First-principles data

- HfZr2SnO8 (space group No. 111): PBEsol bulk modulus K 227 GPa
- CoAu2CuSn2 (space group No. 71), [100] axis strained uniaxially by +0.75%: HSE06 (remark: not the ground state; doubtful) atomic volume 18.4 A^3/atom
- Al2In2BiAsSb2 (space group No. 42): HISS calculated direct gap E_g,dir 1.131 eV, hole effective mass (harmonic mean over directions) 0.142 m_e
- bismuthinite (Bi2S3), [001] axis strained uniaxially by -1.6%: DD-RSH-CAM+SOC calculated direct gap E_g,dir 1.424 eV [experiment: Bi2S3 (Pnma): smallest direct gap = 1.7 eV (electrodeposited film)]
- MgAg2SnS4 (space group No. 111): r2SCAN0 calculated band gap E_g 2.63 eV
- HgLaScCd (space group No. 216): r2SCAN D(E) averaged from about 0.2 eV below to about 0.2 eV above E_F 1.192 states/eV per atom, avg. Fermi velocity v_F 2.563 10⁵ m/s
- Li2Ba2ZrSe4S (space group No. 8): HSE06 (remark: doubtful: it includes the strain energy of another functional's geometry) mixing energy relative to Li2Ba2ZrS5 and Li2Ba2ZrSe5 in the C2/m structure 8.207 meV per atom
- K3RbAg2Sb2 (space group Pm): r2SCAN ⟨ε_∞⟩ 6.368, long-wavelength index of refraction (isotropic average) 2.523
- Te (space group No. 152), P = 0.5 GPa: PBEsol elastic stiffness constant C44 49.00 GPa, VRH Poisson's ratio 0.243, longitudinal wave velocity of the polycrystalline aggregate 3.320 km s⁻¹, aggregate shear-wave velocity V_S 1.935 km s⁻¹, Debye temperature derived from elastic moduli 202.2 K [experiment: Te (P3121) at ambient pressure: C44 = 31.3 GPa (single crystal, 295 K, sound velocity); Te (P3221) at ambient pressure: transverse speed of sound = 1.41 km/s (polycrystal, 98% dense, ultrasonic pulse-echo); Te (hexagonal, P3121) at ambient pressure: Poisson's ratio = 0.33, longitudinal speed of sound = 2610 m/s, or 2.61 km/s (293 K); Te (trigonal, P3121) at ambient pressure: Debye temperature = 153 K]
- Ba2Ga (space group No. 140): PBEsol (remark: without LO-TO splitting) maximum zone-center phonon frequency (no LO-TO splitting) 107 cm^-1
- LaAgMgGa4 (space group No. 123): HSE12s bulk modulus K 61 GPa
- θ-Al2O3 (space group No. 12), (001) biaxial strain, ε = +2%: PBEsol (remark: without LO-TO splitting) maximum zone-center phonon frequency (no LO-TO splitting) 807 cm^-1 [experiment: unstrained Al2O3 (corundum, R-3c): highest zone-centre phonon = 751 cm⁻¹ (ceramic, Raman backscattering)]
- wolframite-type GaTaO4 (space group P2/c): r2SCAN low-frequency dielectric constant 21.3
- Rh3P3I5F (space group No. 157): PET-MAD-S 1.6+D3(BJ) (machine-learned potential) wavenumber of the lowest-lying optical phonon at the Brillouin zone centre (negative if imaginary) 41.62 cm^-1
- PbSiO3 (space group No. 221): MACE-MPA-0 (machine-learned potential) (remark: without LO-TO splitting) maximum zone-center phonon frequency (no LO-TO splitting) 489 cm^-1
- RbAcSeTe (space group No. 160): PET-OMat-S (machine-learned potential) (remark: without LO-TO splitting) maximum zone-center phonon frequency (no LO-TO splitting) 127 cm^-1
- MgZn3Zr4Bi4 (space group I4mm): LDA (remark: doubtful: it includes the strain energy of another functional's geometry) mixing energy relative to MgZrBi and ZnZrBi in the P4/nmm structure 12.75 meV per atom
- AuSnSb (space group No. 216): HISS+SOC wavenumber of the lowest-lying optical phonon at the Brillouin zone centre (negative if imaginary) 80.16 cm^-1
- FrKCl2 (space group No. 166): PBEsol atomic volume 36.6 A^3/atom
- Al5P3Sb2 (space group No. 160): AM05 (remark: doubtful: it includes the strain energy of another functional's geometry) formation enthalpy -0.28 eV per atom
- Ra2YPO6 (space group No. 225): HSE06 (remark: doubtful: it includes the strain energy of another functional's geometry) formation enthalpy -2.78 eV per atom
- Ca2Co3Au (space group R-3m), +1% biaxial strain in the (10-10) plane: PBEsol net magnetic moment μ 0.60 μB per atom
- PtAuZn (space group I4mm): SCAN atomic volume 14.9 A^3/atom
- RbBeCl3 (space group No. 36), [001] axis strained uniaxially by +0.8%: HSE06 calculated direct gap E_g,dir 6.804 eV